According to BLYP, magnetite (ferrosoferric oxide) (Fd-3m) has an a-axis lattice constant of 8.479 Å. Experimentally, it has a = 8.391 Å (magnetite).
According to HSE06, corrected for spin-orbit coupling, Pd2ZrSn (Fm-3m) has a formation energy per atom of -0.90 eV per atom.
At the RPBE level, sillenite-type Bi12GeO20 shows a calculated smallest direct band-gap energy E_g,dir of 2.86 eV.
At the MS2 level, caesium hexafluorohafnate (Cs2HfF6) (P-3m1) (remark: without LO-TO splitting) shows a highest Γ-point phonon frequency of 589 cm^-1.
According to r²SCANh, ammonium chloride (NH4Cl) (P-43m) has an a-axis lattice constant of 3.831 Å.
At the r²SCAN+D3 level, MAX-phase Ti2GeC shows a bulk modulus B of 173 GPa. As measured, it has a bulk modulus of 211 GPa (MAX phase).
At the PBE0 level, cubic tricobalt tetraoxide shows a local spin moment on Co of 2.48 μ_B. As measured, it has an ordered moment of 3.25 μB (for Co, 4.2 K, Co2+ site).
At the CAM-B3LYP level, zinc-blende BP (F-43m) (on the r2SCAN structure) shows a calculated smallest direct band-gap energy E_g,dir of 7.20 eV. Measurements on BP (F-43m) find a smallest direct gap of 4.25 eV (film, photo- and electroreflectance).
According to HSE06+D3, defect chalcopyrite HgGa2S4 (I-4) has a calculated bandgap of 2.79 eV. When HgGa2S4 (I-4) is measured, the band gap is 2.84 eV.
At the HSE level, lithium metagermanate (Li2GeO3) (Cmc2_1) (on the r2SCAN structure) (remark: on the structure from r²SCAN) shows a high-frequency dielectric constant of 2.77.
According to GGA-PBEsol, layered perovskite strontium pyroniobate (Cmc2_1) has a V/N of 13.7 Å³/atom. In experiments on it, the volume is 13.58 Å³/atom (diffraction).
At the revPBE level, DyFeO3 (Pnma) shows a V/N of 11.7 Å³/atom. When it is measured, the volume is 11.31 Å³/atom (293 K, diffraction).
At the HSE level, Swarts reagent (SbF3) (Ama2) shows a V/N of 17.9 Å³/atom. Experimentally, it has a volume of 16.76 Å³/atom (diffraction).
According to HSEsol, β-MgMoO4 (C2/m) has a calculated bandgap of 5.37 eV. Measurements on it find a band gap of 4.97 eV (single crystal, optical absorption edge).
At the LC-ωPBE level, BiCuOSe (P4/nmm) (on the r2SCAN structure) shows a calculated smallest direct band-gap energy E_g,dir of 5.41 eV.
According to optB86b-vdW, rock-salt sodium bromide has a formation energy per atom of -1.63 eV per atom. Experiment gives NaBr (Fm-3m) a formation enthalpy of -361 kJ/mol (cubic, 298 K).
At the r²SCAN+D3 level, LaVI5O16 (P2_1/c) shows an a-axis lattice constant of 7.453 Å, a unit-cell edge length b of 18.014 Å, a length of lattice vector c of 12.589 Å and a lattice angle β of 124.24 degrees.
At the revTPSS level, filled skutterudite PrRu4P12 shows an elastic stiffness constant C33 of 310 GPa, an elastic stiffness constant C44 of 103 GPa and an elastic stiffness constant C66 of 103 GPa.
According to RPBE, NaCl-type hafnium(IV) carbide has a shear modulus (isotropic average) of 176 GPa, an isotropic modulus of elasticity E of 419 GPa, an isotropic transverse contraction ratio of 0.189, an elastic stiffness constant C11 of 474 GPa, an elastic stiffness constant C12 of 99.8 GPa and an elastic stiffness constant C13 of 99.8 GPa. Experiment gives HfC (Fm-3m) a shear modulus of 195 GPa (room-temperature experiment of Brown et al. 1966), a Young's modulus of 424 GPa (rock salt), a Poisson's ratio of 0.17 (298 K, approximate value), a C11 of 500 GPa and a C12 of 114 GPa (B1 NaCl, 298 K).
At the HSE06+D3 level, caesium-I shows a shear modulus (isotropic average) of 0.858 GPa, an isotropic modulus of elasticity E of 2.29 GPa, an isotropic transverse contraction ratio of 0.334, an elastic stiffness constant C11 of 2.7 GPa, an elastic stiffness constant C12 of 2.1 GPa and an elastic stiffness constant C13 of 2.1 GPa. When it is measured, the shear modulus is 0.65 GPa (bcc, 298 K), the Young's modulus is 1.75 GPa (bcc), the Poisson's ratio is 0.295 (bcc, 298 K), the C11 is 2.47 GPa (bcc, single crystal, 78 K) and the C12 is 2.06 GPa (cubic, single crystal, 78 K).
At the HSE06+D3 level, farringtonite Mg3(PO4)2 (P21/c) shows an a-axis lattice constant of 5.060 Å, a unit-cell edge length b of 8.133 Å, a length of lattice vector c of 8.775 Å and a lattice angle β of 121.27 degrees. In the lab, it shows a = 5.075, b = 8.236, c = 8.831 Å (powder XRD, on the paper's own axes).
According to r²SCAN+rVV10, BaV2O6·H2O (P212121) has an elastic stiffness constant C33 of 36.7 GPa, an elastic stiffness constant C44 of 20.4 GPa and an elastic stiffness constant C66 of 27.9 GPa.
According to r²SCAN, C14 HfAl2 has a formation energy per atom of -0.51 eV per atom.
At the LDA level, CsGdHgSe3 (Cmcm) (remark: in its own antiferromagnetic order) shows a magnetization M of 0.00 Bohr magnetons per atom.
According to GGA-PBE, In2Te3 (Imm2) has an a-axis lattice constant of 4.461 Å, a unit-cell edge length b of 13.413 Å and a length of lattice vector c of 6.390 Å.
At the GGA-PBE level, α-cadmium(II) sulfate shows a V/N of 13.1 Å³/atom. Experiment gives it a volume of 12.12 Å³/atom (diffraction).
At the PBE+D3 level, alpha-BaZn2As2 (Pnma) shows a formation energy per atom of -0.69 eV per atom.
At the vdW-DF2 level, KAl3(SO4)2(OH)6 (R-3m) shows an a-axis lattice constant of 7.112 Å and a length of lattice vector c of 17.674 Å. Measurements on it find a = 6.982, c = 17.32 Å (alunite).
According to PBE0, nickel tungsten oxide (NiWO4) (P2/c) has a maximum phonon frequency at Γ with the non-analytical term correction of 925 cm^-1.
According to r²SCAN0, barium magnesium tetrafluoride (BaMgF4) (Cmc2_1) has a high-frequency dielectric constant of 2.13.
At the HSE06 with spin-orbit coupling level, NaAsS2 (P2_1/c) (on the r2SCAN structure) shows a calculated bandgap of 2.01 eV. Experimentally, NaAsS2 (P21/c) has a band gap of 2.23 eV.
According to r²SCAN, iridium triarsenide (IrAs3) (Im-3) has an elastic stiffness constant C66 of 91.4 GPa.